Calculated properties

- Zr3P2O3 (Cmcm): PBEsol volume 17.1 Å³ per atom
- tetradymite-type Sb2SeTe2 (#166), strained +2.25% in shear between [1-100] and [0001]: rVV10 theoretical band gap 0.00 eV [experiment: unstrained Sb2SeTe2 (R-3m): band gap 0.34 eV (296 K, optical transmission)]
- WC-type niobium nitride (#187): r2SCAN (remark: without LO-TO splitting) highest zone-center phonon frequency 535 cm⁻¹
- Ba2MgS2Cl2 (I4/mmm): r2SCAN (remark: doubtful) mean electron effective mass 0.96 electron masses
- ScSbO4 (#65): PBEsol lowest optical phonon at the zone centre (negative if imaginary) 112.4 cm⁻¹, mean electronic relative permittivity 4.556, mean lattice thermal conductivity at 300 K 30.55 W/(m K), mean lattice thermal conductivity at 300 K with a single isotope of each element 30.70 W/(m K), long-wavelength refractive index (mean over directions) 2.135
- Cd2SSe (Pmm2): r2SCAN (remark: without LO-TO splitting) highest zone-center phonon frequency 279 cm⁻¹
- ordered Cs0.5Rb1.5KTlTe2 (#6): r2SCAN mean electron effective mass 0.64 electron masses
- Al3BPAsSb2 (Amm2): r²SCAN+D3(BJ) theoretical band gap 0.00 eV
- scandium(III) selenide (#164): HSE06+D3(BJ) (remark: doubtful: it includes the strain energy of another functional's geometry) formation energy -1.93 eV per atom
- MgCd3Hg2Te6 (P3m1), +3.6% uniaxial strain along [1-100], other dimensions held: PBEsol (remark: doubtful: differences from other cells or methods may come from unequal k-meshes, smearings or other settings) lowest optical phonon at the zone centre (negative if imaginary) 16.83 cm⁻¹
- NiCuTe (#216): PBEsol lowest optical phonon at the zone centre (negative if imaginary) 126.5 cm⁻¹
- ordered LuNiGe0.5Si0.5 (#187): PBEsol formation energy -0.80 eV per atom
- Mn2GeSe4 (#65): r2SCAN (remark: not the ground state) formation energy -0.59 eV per atom
- chalcopyrite zinc tin nitride, uniaxial strain ε = +2% along [001]: PBEsol energy relative to the unstrained cell 1.843 meV/atom, uniaxial stress, positive in tension 2.329 GPa
- BaCa2Ag (#123): PBEsol elastic constant C13 12.04 GPa, elastic constant C33 29.95 GPa, elastic constant C44 11.33 GPa, Drude plasma energy (mean over directions) 3.173 eV, Drude plasma energy (in the basal plane) 3.329 eV, Drude plasma energy (along c) 2.834 eV
- PtSn2S3Se3 (#156): rVV10 elastic constant C44 11.69 GPa, Poisson's ratio (Hill average) 0.283
- Mg2CuSi2 (#127): PBEsol formation energy -0.08 eV per atom
- CaAg2SiS3Se (#1): HSE06 lowest optical phonon at the zone centre (negative if imaginary) 36.25 cm⁻¹
- K2NaNbO4 (#82): PBEsol volume 19.0 Å³ per atom
- Sr2TeI2 (#164): HSE06+D3 volume 43.1 Å³ per atom
- WP (I41md): r2SCAN volume 14.5 Å³ per atom [experiment: WP (Pnma): volume 14.39 Å³/atom (diffraction)]
- zinc indium selenide (#111), biaxial ε_∥ = +1%, (001) plane: evGW0@PBEsol theoretical smallest direct gap 1.746 eV [experiment: unstrained ZnIn2Se4 (alloy, I-42m): smallest direct gap 1.82 eV]
- sodium niobate (#99): HSE06 lowest optical phonon at the zone centre (negative if imaginary) 20.76 cm⁻¹
- zinc blende aluminum arsenide (#216), biaxial ε_∥ = -0.75%, (110) plane: PBEsol lowest optical phonon at the zone centre (negative if imaginary) 357.4 cm⁻¹, mean lattice thermal conductivity at 300 K 73.28 W/(m K), mean lattice thermal conductivity at 300 K with a single isotope of each element 73.28 W/(m K) [experiment: unstrained AlAs (zincblende, F-43m): thermal conductivity 0.91 W/(cm K), or 91 W/(m K) (300 K)]
- BaSr3SbBr5 (#44), biaxial ε_∥ = -0.8%, (010) plane: PBEsol (remark: without LO-TO splitting) highest zone-center phonon frequency 154 cm⁻¹
- WVSiGe (#25), cell parameters taken from WTiSiGe: r²SCAN+rVV10 theoretical band gap 0.00 eV
- Sc2Ru3Sn (#65): HSE06 bulk modulus 177 GPa
- ordered Hg0.25Zn0.75Te0.75S0.25 (#8): r²SCAN+D3(BJ) mean electron effective mass 0.10 electron masses
- TiNi3Al2 (#123): LDA density of states within about 0.2 eV of the Fermi level 0.823 states/eV per atom
- Pb4SSe2Te (R3m): PET-MAD-S 1.6 (machine-learned potential) lowest optical phonon at the zone centre (negative if imaginary) 31.52 cm⁻¹
- Ca2PtRh3 (#166): HSE06 theoretical band gap 0.00 eV
- TaAu4 (#139): PBEsol (remark: doubtful: it relaxed to a cell whose proportions differ from the given one's by over 8%) volume 17.0 Å³ per atom